DFT results

Compound, Symmetry, Method, Longitudinal sound velocity vl (polycrystalline) [km s⁻¹], Polycrystalline transverse sound velocity [km s⁻¹], Elastic Debye temperature θD [K], experimental value
BaCaH2O2At2, "Cm, No. 8", DFT-PBEsol, 2.455, 1.068, 123.5, -
TaNbTiN3, "Amm2, No. 38", DFT-PBEsol, 7.825, 4.641, 703.7, "TaNbTiN3 (alloy, Fm-3m): Debye temperature 673 K (calorimetric, T^3 term of low-temperature heat capacity)"